DFT results

When trigonal MoSSe [P-3m1] ((0001)-plane biaxial strain: -1.5%) is calculated with GFN1-xTB (tight binding) (remark: doubtful: it relaxed to a cell whose proportions differ from the given one's by over 8%; without LO-TO splitting), the highest phonon wavenumber at q = 0 (without LO–TO splitting) is 376 cm^-1. Measurements on MoSSe (Janus 2H-type monolayer, P3m1) find a highest zone-centre phonon of 441 cm⁻¹ (monolayer, 298 K, Raman).

When tetragonal Fe5Co2PtNi2 [P4/mmm] is calculated with PBE (remark: doubtful: it includes the strain energy of another functional's geometry), the heat of formation is 0.0 eV per atom.